DFT results

| formula | space group | case | theory | remark | result | experiment |
|---|---|---|---|---|---|---|
| barium sulfide (BaS) | P63mc | - | DD-RSH-CAM | - | calculated bandgap 4.4 eV | BaS (Fm-3m): band gap 3.88 eV |
| PtPdGeSi | Pm | +2% uniaxial strain along [001] | r2SCAN | - | density of states within about 0.2 eV of the Fermi energy 0.261 states/eV per atom; strain energy 2.814 meV atom⁻¹; uniaxial stress (+ tensile, − compressive) 2.790 GPa | - |
| C18H4F4N4S4 | P-1 | - | HSE06+D3 | - | lattice parameter along the a axis 4.066 Å; cell parameter along the b axis 6.648 Å; lattice constant c 16.30 Å; calculated density 1.871 g cm⁻³; ⟨d_NN⟩ 1.318 Å | a = 3.855, b = 6.64, c = 16.61 Å (single crystal, single-crystal X-ray diffraction, on the paper's own axes) |
| CsRb2MnO4 | I-42m | at 1 GPa | ωB97X | - | maximum site-projected spin moment 1.735 Bohr magnetons | - |
| Fe4Ir | I4/m | +2.4% biaxial strain in the (100) plane | PBEsol | - | net magnetic moment μ 2.1 μB per atom | - |
| CoAu4Cu5 | P3m1 | - | PET-OMat-S (machine-learned potential) | - | volume 15 A^3/atom | - |
| SnGe3Si10 | R3m | -2% biaxial strain in the (0001) plane | r2SCAN | - | density of states within about 0.4 eV of the Fermi energy 0.094 states/eV per atom; strain energy 11.29 meV atom⁻¹; average in-plane normal stress (+ tensile, − compressive) -4.110 GPa | - |
| CaSbO3 | C2/m | on the lattice of SrSbO3 | HSE06 | - | calculated E_g^dir 2.947 eV; isotropic shear modulus μ (Hill approximation) 48.40 GPa; E_VRH 126.9 GPa; Poisson's ratio (Hill) 0.311; longitudinal wave velocity of the polycrystalline aggregate 6.011 km/s; polycrystalline transverse sound velocity 3.150 km/s | - |
| UCuGa | P63/mmc | - | HSE06 | - | net magnetic moment μ 0.9 μB per atom | - |
| NaLuTe2 | R-3m | - | PBEsol | - | volume 30 A^3/atom | - |
| C6H9N5Pd | P-1 | at 4 GPa | rVV10 | - | volume 8 A^3/atom | C6H9N5Pd (P-1) at ambient pressure: volume 10.02 Å³/atom (150 K, diffraction) |
| Au2CdGeS4 | I-42m | - | HSE06 | - | m_e* 0.09 m₀ | - |
| MgSnS3 | C2/c | - | PBEsol | - | calculated E_g^dir 1.072 eV | - |
| MgTaAu6 | P4/mmm | - | r2SCAN | - | lowest optical-branch frequency at the BZ center (negative for an imaginary mode) 40.78 cm⁻¹ | - |
| CaAg2Se2 | P-3m1 | - | PBEsol | - | harmonic mean of the directional hole effective masses 0.195 m₀ | - |
| CdSb2 | P-3m1 | - | r2SCAN | doubtful | average band velocity magnitude at E_F 8.116 10⁵ m/s | - |
| UPt | Cmcm | +3.6% biaxial strain in the (001) plane, other dimensions held | PBEsol+SOC | doubtful: a label or description may not fit the structure that was computed | maximum site-projected spin moment 0.905 Bohr magnetons | - |
| Ba5As2OSe | P4/mmm | - | HSE06 | - | strong-absorption onset (α = 10 μm⁻¹) 2.145 eV; reflectance R at λ = 589 nm 27.45 %; 589 nm refractive index 3.143; extinction coefficient κ (λ = 589 nm) 0.405; 193 nm refractive index 1.527; extinction coefficient κ (λ = 193 nm) 1.393 | - |
| Sr2CoAl | R3m | on the lattice of Sr2PdAl | PBEsol | - | C13 5.63 GPa; C33 18.47 GPa; C44 5.36 GPa; Poisson's ratio (Hill) 0.297; longitudinal wave velocity of the polycrystalline aggregate 2.801 km/s; polycrystalline transverse sound velocity 1.506 km/s | - |
| paramontroseite vanadium dioxide | - | -1% uniaxial strain along [001] | r2SCAN | - | lattice parameter along the a axis 9.344 Å; cell parameter along the b axis 2.838 Å; lattice constant c 4.759 Å; calculated density 4.364 g cm⁻³; ⟨d_NN⟩ 1.845 Å; distance from oxygen to the closest atom in its first coordination shell 1.834 Å | VO2 (Pnma): a = 9.39, b = 2.93, c = 4.89 Å (diffraction, on the paper's own axes); unstrained VO2 (paramontroseite, orthorhombic, Pnma): density 4 g/cm³ |
| Ti3SnSe3Te5 | P3m1 | - | TM | - | density of states within about 0.4 eV of the Fermi energy 0.609 states/eV per atom | - |
| LiSb3O8 | P21/c | - | TASK | - | m_e* 0.36 m₀ | - |
| Pt2AgCu4 | R3m | - | SevenNet-0 (machine-learned potential) | - | isotropic shear modulus μ (Hill approximation) 41.93 GPa; E_VRH 115.6 GPa; C11 261.2 GPa; C12 154.3 GPa; C13 102.5 GPa; C33 209.9 GPa | - |
| B-tantalum pentoxide | - | +1.5% uniaxial strain along [100] | TM | - | calculated bandgap 3.2 eV | unstrained Ta2O5 (phase not stated): band gap 3.9 eV |